| formula | symmetry | experimental value | theory | remark | result |
|---|---|---|---|---|---|
| AlNbO4 | Pbcn | - | r2SCAN+rVV10 | - | formation energy -3.13 eV per atom |
| PtLi | P-6m2 | volume 13.62 Å³/atom (diffraction) | r²SCAN | - | volume 13.6 Å³ per atom |
| CsRbPtC2 | P-3m1 | - | r2SCAN+rVV10 | - | formation energy -0.14 eV per atom |
| TlHg3TbSr3 | R-3m | - | r²SCAN | 4f moments left out | magnetic moment 0.00 μB per atom |